compound & space group & functional & volume [Å^3/atom] & expt. \\
\hline
trirutile O₆Ta₂V & - & r2SCAN+rVV10 & 11 & volume = 11.05 Å³/atom (diffraction) \\
cubic Mg₃O₄Zn & No. 217 & HSE06 & 9 & - \\